compound	space group	case	experiment	functional	remark	calculated energy band gap [eV]
KMnF4	No. 14	(010) facet, 3.8 Å thick film	-	BEEF-vdW	-	1.4
BaGaAl	No. 187	(11-20) facet, 13.3 Å thick film	-	PBEsol+D3(BJ)	-	0.0
LuScO2	No. 166	(11-20) facet, 5.2 Å thick film	-	HSE06 hybrid DFT	doubtful: so small a gap may close between the k-points	0.1
Ta5W4	No. 139	-	-	HISS	-	0.0
Sc2MnRh3	Cmmm	(010) surface, 6.6 Å film	-	PBEsol+DMFT	-	0.0
Sn4RuP4	No. 1	-	-	HSE06 hybrid DFT	-	1.4
ZrSn2S2Se4	No. 8	-	-	HSE12s	-	1.0
NaRuO3	No. 12	-	-	TPSS	-	0.0
Ca2MgWO6	P21/c	-	-	AM05	-	3.4
NbAu2Ag	No. 160	(11-20) facet, 4.4 Å thick film	-	HSE06 hybrid DFT	-	0.0
HfTiSe2Te2	No. 8	free-standing 2D crystal, layer count 3	-	HSE06+D3(BJ)	-	0.0
YbRu2Si2	I4/mmm	-	-	DFT-LDA	4f levels left out	0.0
AgNO3	No. 18	(001) facet, 20.4 Å thick film	-	HSE06 hybrid DFT	-	4.0
Sr2RuCoSi2	No. 115	-	-	HSE12s	-	0.0
RuCo2Ag	No. 156	(11-20) facet, 3.9 Å thick film	-	r²SCAN+rVV10	-	0.0
SnSe3	No. 11	-	-	HSE06 hybrid DFT	-	0.0
Ga3Al2NP4	No. 8	(010) facet, 7.5 Å thick film	-	DFT (PBEsol)	-	1.4
Rh2CuAl8	No. 12	(010) facet, 20.4 Å thick film	-	HISS	-	0.0
YAuSi	No. 36	-	-	SCAN+rVV10	-	0.0
Y3PSb2	No. 139	(100) facet, 8.4 Å thick film	-	WC	-	0.0
ScPt2Zn2Ga2	No. 166	(0001) facet, 20.7 Å thick film	-	r²SCAN+SOC	-	0.0
Fe2Pt2Pd5	C2/m	-	-	HISS	-	0.0
K3VO4	I-42m	(100) surface, 11.1 Å film	-	HSE06 hybrid DFT	-	4.3
gamma′-Ni3Al	Pm-3m	(311) surface, 5.3 Å film	bulk Ni3Al (Cu3Au type, Pm-3m): band gap = 0 eV (a metal, no gap)	HSE06 hybrid DFT	-	0.0
CeFeGe3	No. 42	-	CeFeGe3 (I4mm): band gap = 0 eV (a metal, no gap)	DFT (PBEsol)	-	0.0
CuHfP2	No. 129	(101) facet, 9.9 Å thick film	-	WC	-	0.0
Al2B2P3As	No. 156	-	-	PBEsol+D3	doubtful: the gap is so narrow that the bands may be crossed or inverted	0.1
Ag2Zn4AlGaSe8	No. 38	-	-	HSE06 hybrid DFT	-	2.0
HfTaC2	No. 129	(110) facet, 9.0 Å thick film	-	SG4	-	0.0
Mn3Fe2Co	No. 35	(010) facet, 7.9 Å thick film	-	r2SCAN meta-GGA	-	0.0
W4Pt5Cu	No. 123	-	-	optPBE-vdW	-	0.0
Ba2AuSb	-	film, in (110) orientation,, ~12 Å thick, indexed on the ordered crystal's axes	-	HSE06 hybrid DFT	-	0.8